DFT results

[hybrid DFT (HSE06)] BaSr4O5 [C2/m, monoclinic]: calculated direct gap E_g^dir = 4.44 eV, calculated energy gap including spin-orbit interaction = 4.36 eV
[DFT (r2SCAN)] Pd3C [R-3c, rhombohedral]: ΔH_f = 0.17 eV atom⁻¹
[HSE06, on the structure from r2SCAN] TiNb3O6 [R-3, rhombohedral]: HSE06 electronic dielectric constant = 7.61
[r2SCAN+U] Cu3Zn(P2O7)2 [P1, triclinic]: crystal density = 4.08 g/cc, formation energy with respect to competing phases = 4 meV/atom
[DFT (r2SCAN)] CuHg2GaS4 [I-42m, tetragonal], temperature: 300: lattice contribution to the thermal conductivity at 300 K, maximized over direction (Boltzmann equation, r2SCAN functional) = 1.31 W m-1 K-1, average lattice thermal conductivity κ_L at 300 K without isotope scattering (Boltzmann transport equation, r2SCAN) = 1.10 W m-1 K-1, τ_4ph⁻¹/τ_tot⁻¹ for heat-carrying modes (r2SCAN-BTE, T = 300 K) = 37.5 %, phonon mean free path at 50% cumulative lattice thermal conductivity at 300 K (BTE, r2SCAN) = 5.9 nm, lattice contribution to the thermal conductivity along a at 300 K (Boltzmann transport, r2SCAN functional) = 1.31 W m-1 K-1, b-axis lattice thermal conductivity at 300 K from the Boltzmann transport equation with r2SCAN = 1.31 W m-1 K-1
[DFT (r2SCAN)] Lu2ZrO5 [Cmcm, orthorhombic]: crystal density = 7.19 g/cc, formation energy with respect to competing phases = 40 meV/atom, energy of cohesion = 7.32 eV atom⁻¹
[HSE06, with r2SCAN's spin-orbit correction] Ca2HfO4 [Pbca, orthorhombic], wavelength: 165, thickness: 2000, diameter: 50, bias: 3, gap: HSE06, bands: semilocal: calculated photodiode band gap = 6.06 eV
[DFT (r2SCAN)] Ba3Nb16O23 [Cmmm]: current spin polarization P (majority minus minority) = 0.00 %, min. plasma freq. over all directions = 1.29 eV, max. eigenvalue of the ω_p tensor = 2.98 eV, product of bulk resistivity and electron mean free path = 42.3 10⁻¹⁶ Ω m², minimum ρλ over the transport axes = 21.7 10⁻¹⁶ Ω m², ρλ figure of merit along the least favorable axis = 102.8 10⁻¹⁶ Ω m²
[r2SCAN+rVV10] Rb2Zn3SiAs4 [C222, orthorhombic]: total magnetic moment per atom = 0.00 μB per atom
[r2SCAN+U] CuV6O15 [P1, triclinic] (remark: the magnetic order is undecided): largest local moment = 0.62 μB, spontaneous magnetization = 0.04 T, magnitude of the spin polarisation of the Fermi-level density of states = 100 %
[DFT (r2SCAN)] Hf6N [P-31m, trigonal]: average volume per atom = 19.6 Å³ per atom
[DFT (r2SCAN)] TlScS2 (0001) surface [P6_3/mmc, hexagonal] (remark: may be polar): surface energy σ = 0.80 J/m^2
[r2SCAN+rVV10] AgGaTeS (110) surface [Cc, monoclinic]: surface energy σ = 0.46 J/m^2
[r2SCAN+rVV10] Ba4In2Te2S5 (201) surface [P4/mbm, tetragonal]: surface energy σ = 0.67 J/m^2
[DFT (r2SCAN)] Sr5Al5Si [P-6m2, hexagonal]: phonon-limited resistivity at 300 K along the most conductive direction (r2SCAN, with any spin-orbit correction) = 63.36 micro-ohm cm
[harmonic phonons in HSE06 (as a correction to r2SCAN's)] Mg2TeO5 [Cmcm], element: O: lowest HSE06 optical phonon frequency at Γ (negative if imaginary) = 96 cm⁻¹, HSE06 highest zone-center phonon frequency without the non-analytical correction = 866 cm⁻¹, HSE06-calculated lowest vibrational frequency among modes that double the unit cell (negative for an unstable mode) = 59 cm⁻¹, frequency of the most unstable phonon mode in HSE06 (negative, or 0 if all modes are stable) = 0 cm⁻¹, HSE06 maximum phonon frequency ω_max = 875 cm⁻¹, average vibrational frequency calculated with the HSE06 hybrid functional = 407 cm⁻¹
[r2SCAN+rVV10] orthorhombic PdS2 (001) surface [Pbca, orthorhombic]: valence band maximum below the vacuum level = 5.07 eV
[a learned potential, harmonic, on a structure that the potential relaxed and DFT didn't] CaAg2 [Imma]: MLIP-predicted lowest ω_opt(Γ) (< 0 if imaginary) = 56 cm⁻¹, highest zone-centre mode wavenumber from an ML force field neglecting LO/TO splitting = 200 cm⁻¹, lowest cell-doubling zone-boundary phonon frequency (MLIP, imaginary modes shown as negative) = 27 cm⁻¹, most negative phonon frequency (MLIP, 0 if no imaginary modes) = 0 cm⁻¹, MLIP maximum phonon frequency = 203 cm⁻¹, average phonon frequency from a machine-learning interatomic potential = 114 cm⁻¹
[hybrid DFT (HSE06)] monoclinic Dy2O3 [C2/m, monoclinic] (remark: 4f levels left out): calculated direct gap E_g^dir = 5.76 eV [lab value: Dy2O3 (Ia-3): band gap = 4.9 eV (optical edge)]
[r2SCAN+D4] ScSbTe3 (102) surface [Pnma, orthorhombic] (remark: may be polar): surface energy σ = 0.27 J/m^2
[DFT (r2SCAN)] HfWSi [Pnma, orthorhombic]: total magnetic moment per atom = 0.00 μB per atom
[MPB, on r2SCAN with the gap of HSE06] Ba2ZnAs2 [Ibam]: short-wavelength limit of anomalous group-velocity dispersion in a waveguide = 1148 nm
[Eliashberg theory (on r2SCAN's linear response, with PBEsol's spin-orbit correction)] Sn2S3 [P-3m1, trigonal]: Sommerfeld coefficient γ (r2SCAN, SOC-corrected where applicable) = 3.02 mJ/(mol K²), r2SCAN superconducting critical temperature from the anisotropic Eliashberg equations with any spin–orbit coupling (SOC) correction applied = 1.0 K, electron-phonon coupling constant λ = 0.547, isotropic Eliashberg T_c (r2SCAN, SOC-corrected where applicable) = 0.7 K, relative spread of the superconducting gap over the Fermi surface (r2SCAN, with any SOC correction) = 124 %, intrinsic London penetration depth from r²SCAN, with any correction for spin-orbit coupling = 136 nm
[Boltzmann equation in r2SCAN+rVV10, with Rb's mass set to 39] RbLiZnS2 [I-4m2, tetragonal], temperature: 300, grain: 50, mass of: Rb, mass: 39.0: orientationally averaged lattice thermal conductivity κ_lat with boundary scattering in 50 nm grains and the mass of one element changed (r²SCAN-BTE, T = 300 K) = 2.55 W m-1 K-1
[r2SCAN+rVV10] Ga4GeAs2Se [I-42m, tetragonal]: total magnetic moment per atom = 0.00 μB per atom
[DFT (r2SCAN)] CrO2 [Pnma, orthorhombic]: average volume per atom = 10.3 Å³ per atom [lab value: CrO2 (P42/mnm): volume = 9.50 Å³/atom (diffraction)]
[hybrid DFT (HSE06)] LiY2TlO [P4/mmm, tetragonal] (remark: without scattering by electrons; metallic, and in good metals electrons carry most of the heat; the lattice part leaves out scattering by electrons, so may be too high): κ_ph(300 K) along a from HSE06 Boltzmann transport calculations = 6.78 W m-1 K-1, lattice thermal conductivity along the b axis at 300 K from the Boltzmann transport equation with HSE06 = 6.78 W m-1 K-1, lattice thermal cond. κ_latt ∥ c (T = 300 K, HSE06, Boltzmann eq.) = 4.24 W m-1 K-1, isotropic average of κ_l at 300 K in the absence of isotopic disorder (HSE06 Boltzmann transport calculation) = 5.96 W m-1 K-1, κ_L along the highest-κ_L direction (BTE, HSE06, 300 K) = 6.78 W m-1 K-1
[derived from AMSET without the carriers' screening of phonons (r2SCAN's bands fitted to HSE06's, with spin-orbit coupling), and from the phonons' Boltzmann equation (r2SCAN+rVV10)] tetragonal AgGaS2: peak n-type ZT at 600 K with the lattice thermal conductivity scaled from 300 K = 0.454
[DFT (r2SCAN)] MoSn2 [I4/mmm, tetragonal]: crystal density = 9.49 g/cc, formation energy with respect to competing phases = 166 meV/atom, energy of cohesion = 3.89 eV atom⁻¹, DOS at the Fermi level = 0.09 per eV per atom
[r2SCAN+U] Sr2V3O9 [Cc, monoclinic]: calculated direct gap E_g^dir = 1.59 eV, calculated energy gap including spin-orbit interaction = 1.58 eV
[DFT (r2SCAN)] Mg2Pd3In3 [R-3m, rhombohedral]: product of bulk resistivity and electron mean free path = 12.0 10⁻¹⁶ Ω m², minimum ρλ over the transport axes = 10.7 10⁻¹⁶ Ω m², ρλ figure of merit along the least favorable axis = 16.2 10⁻¹⁶ Ω m², current spin polarization P (majority minus minority) = 0.00 %
[DFT (r2SCAN)] ZnAl3 [Pm-3m], (210) surface: workfunction = 4.28 eV